[r²SCAN+SOC] K2SnHfSe4 [P2/m] (remark: doubtful: the gap is so narrow that the bands may be inverted): hole effective mass mh* harmonically averaged over directions = 0.286 m0
[PBEsol+U] silver zinc phosphate (AgZnPO4) [I-4], +0.8% biaxial strain parallel to (001): volume per atom = 14.1 A^3/atom [measured: unstrained AgZnPO4 (P21/c): volume = 14.08 Å³/atom (296 K, diffraction)]